Calculated properties

When Ta [Im-3m] (+1% biaxial strain in the (001) plane, other dimensions held) is calculated with r2SCAN, the DOS within ~0.2 eV of E_F is 1.280 states/eV per atom, the average v_F is 6.039 10⁵ m/s, the Drude ħω_p (rms average over x, y and z) is 8.658 eV, the ħω_p,ab is 8.613 eV, the c-axis Drude plasma frequency is 8.749 eV and the direction-averaged ρλ is 4.423 10⁻¹⁶ Ω m². As measured, unstrained Ta (Im-3m) has a plasma energy of 7.2 eV (295 K, Drude fit) and a plasma energy of 6.2 eV.